{"formula": "HfZrTiN₃", "sg": "#156", "case": "under biaxial strain of +2.4% in the (0001) plane, other dimensions fixed", "xc": "PBEsol", "computed E_gap [eV]": 0.00}
{"formula": "ZrSiC₂", "sg": "#186", "xc": "LDA", "computed E_gap [eV]": 0.76}
{"formula": "MgGeSi₂O₇", "sg": "#5", "case": "keeping the MgSnSi₂O₇ lattice", "xc": "HSE06@PBE", "computed E_gap [eV]": 4.38}
{"formula": "CrMnTe₂", "sg": "#51", "case": "orthorhombic Pmma input geometry", "xc": "PBE", "computed E_gap [eV]": 0.00}
{"formula": "TiMoNb₃Ru₅", "sg": "#6", "case": "+3% [100] uniaxial strain, lateral dimensions fixed", "xc": "PBE", "computed E_gap [eV]": 0.00}
{"formula": "TaRuCoAl", "sg": "#99", "case": "under biaxial strain of +1.5% in the (001) plane, other dimensions fixed", "xc": "WC", "computed E_gap [eV]": 0.00}
{"formula": "beta-Li₃AsO₄", "case": "+2.4% axial strain in the [001] direction", "xc": "HSE06@PBE", "computed E_gap [eV]": 6.11}
{"formula": "WO₃", "sg": "#221", "case": "(001) biaxial strain, ε = +1%", "xc": "r2SCAN", "computed E_gap [eV]": 0.85, "observed": "unstrained WO3 (phase not stated): band gap 2.7 eV (indirect, approximate)"}
{"formula": "gray selenium (Se)", "case": "(112̄0) biaxial strain, ε = +2.4%", "xc": "r²SCAN+rVV10", "computed E_gap [eV]": 0.87, "observed": "unstrained Se (grey (trigonal), P3121): band gap 1.8 eV"}
{"formula": "L10 PtMn", "case": "(110) biaxial strain, ε = +0.5%", "xc": "PBEsol", "remark": "not the ground state", "computed E_gap [eV]": 0.00, "observed": "unstrained PtMn (P4/mmm): band gap 0 eV (metallic, no gap)"}
{"formula": "InGaSe2", "case": "sheet, +1.5% biaxial strain in its plane", "xc": "PBE", "computed E_gap [eV]": 1.16}
{"formula": "Ga₅PAs₃Sb", "sg": "#8", "xc": "HSE06", "computed E_gap [eV]": 1.26}
{"formula": "Na3TaNb2O9", "sg": "P-3m1", "case": "at 10 GPa", "xc": "PBE", "computed E_gap [eV]": 1.92}
{"formula": "B₃NPAs", "sg": "#156", "xc": "LDA", "remark": "doubtful: so small a gap may close between the k-points", "computed E_gap [eV]": 0.02}
{"formula": "HfSnO₄", "sg": "#88", "xc": "PBEsol", "computed E_gap [eV]": 3.07}
{"formula": "Al₂SeS", "sg": "#31", "xc": "HSE06@PBE", "computed E_gap [eV]": 2.44}